Q: What does HSE06 hybrid DFT give for ScCu2Ag3 (Imm2, no. 44)?
A: The electronic density of states near the Fermi level (within about 0.4 eV) is 0.434 states/eV per atom.

Task: estimate the r2SCAN+SOC result for the (110) SrGeF6 surface (Fm-3m, no. 225) (14.9 Å thick layer).
Answer: electron affinity 2.5 eV

Q: What does TASK give for Mg2AgGaSe4 (I-42m)?
A: The onset energy of strong light absorption (abs. coeff. 10/μm) is 3.642 eV, the reflectance R at λ = 589 nm is 14.56 %, the refractive index at 589 nm is 2.234, the Im(ñ) at 589 nm is 0.000, the refractive index at 193 nm is 2.369 and the Im(ñ) at 193 nm is 0.823.

Task: estimate the DFT (PBEsol) result for the (10-10) CoPt5 surface (P-62m, no. 189) (4.1 Å thick layer).
Answer: net magnetic moment μ 0.7 μ_B/atom

Task: estimate the WC result for AlGaS2Se (Cc, no. 9) (remark: doubtful: it includes the strain energy of another functional's geometry).
Answer: ΔH_mix relative to Ga2S2Se (I41md) and Al2S2Se (I41md) 1.920 meV atom⁻¹

Q: What does HSE06 hybrid DFT give for the (100) Ta2MoSi2 surface (P4/mbm, no. 127) (6.5 Å thick layer)?
A: The calculated smallest direct gap is 0.445 eV.

Q: What does LDA+U give for the (0001) Pu2O3 surface (P-3m1, no. 164) (11.7 Å thick layer) (remark: doubtful)?
A: The electronic density of states near the Fermi level (within about 0.2 eV) is 0.954 states/eV per atom and the spin polarization P close to the Fermi level is 100 %.

Q: What does EV93 give for CuCd2GaS4 (Cm, no. 8)?
A: The calculated smallest direct gap is 0.346 eV.

Q: What does r2SCAN meta-GGA give for 1T-PdSe2?
A: The average volume per atom is 21 Å^3/atom.
In experiments on PdSe2 (Pbca), the volume is 21.20 Å³/atom (diffraction).

Task: estimate the rev-vdW-DF2 result for the (001) Pt4In surface (Imma, no. 74) (20.8 Å thick layer).
Answer: calculated band gap 0.0 eV

Q: What does PET-MAD-S 1.6 (machine-learned potential) give for KTl2AgH4 (Imm2, no. 44)?
A: The average volume per atom is 18 Å^3/atom.

Task: estimate the rVV10 result for a (010)-oriented slab of TlF (roughly 9 Å in thickness, outermost Tl sites occupied by K).
Answer: E_vac − E_VBM 4.9 eV

Q: What does r2SCAN meta-GGA give for the (100) Ga2PAs surface (Pca2_1, no. 29) (10.2 Å thick layer)?
A: The calculated band gap is 1.2 eV.
Measurements on bulk Ga2PAs (alloy, F-43m) find a band gap of 2.0 eV (300 K).

Task: estimate the HSE06+D3 result for a freestanding sheet of RhPCl2 (P3m1, no. 156) (2L) (remark: doubtful).
Answer: E_vac − E_VBM 7.8 eV

Task: estimate the DFT (PBEsol) result for a neutral vacancy on the vanadium sublattice (v_V) (4-fold site) in Gd2V2O7 (P-1, no. 2) (supercell of 44 atoms) (remark: not the ground state).
Answer: average nearest-neighbor outward relaxation at the defect site 0.183 angstrom and maximum host-atom displacement Δr_max 0.537 angstrom

Q: What does MGGAC give for the (110) TiAuAl surface (I4mm, no. 107) (6.2 Å thick layer)?
A: The E_vac − EF is 4.4 eV.

Task: estimate the DSH result for neutral antisite Ge on the Si sublattice (Ge_Si) (site 1 of 2) in Ge3Si2 (I-4m2, no. 119) (supercell of 30 atoms).
Answer: calculated widest DOS gap near the Fermi level EF 0.911 eV and calculated HOMO-LUMO energy gap ΔEHL 0.911 eV
As measured, Si0.4Ge0.6 (alloy, amorphous) has an optical gap of 1.41 eV (film, hydrogenated alloy).

Q: What does r2SCAN meta-GGA give for the (100) surface of Al5P2As3 (C2) (13.3 Å film)?
A: The γ_surf is 1.7 J/m^2.

Q: What does DFT (PBEsol) give for the (10-10) CrRu3 surface (P6_3/mmc, no. 194) (11.5 Å thick layer)?
A: The electronic density of states near the Fermi level (within about 0.2 eV) is 1.107 states/eV per atom.

Q: What does MACE-MPA-0 (machine-learned potential) give for the (11-20) Cs2NaMnH6 surface (P-3m1, no. 164) (12.4 Å thick layer)?
A: The γ_surf is 0.2 J/m^2.

Q: What does HSEsol give for Ca2Cu3Al (P6_3/mmc, no. 194)?
A: The average volume per atom is 18 Å^3/atom.

Q: What does HSE06 hybrid DFT give for Nb2Pt (P4/nmm, no. 129)?
A: The average volume per atom is 17 Å^3/atom.

Task: estimate the r2SCAN meta-GGA result for Ag3Hg2In3Te8 (P-4).
Answer: lattice parameter along the a axis 6.531 angstrom, unit-cell parameter c 12.91 angstrom, density ρ 6.301 g/cm3, mean nearest-neighbour distance 2.805 angstrom and average bond length from Te to its 4 closest atoms 2.818 angstrom

Task: estimate the HSE06 hybrid DFT result for the (010) MgZrNi2 surface (Amm2, no. 38) (5.0 Å thick layer).
Answer: calculated band gap 0.0 eV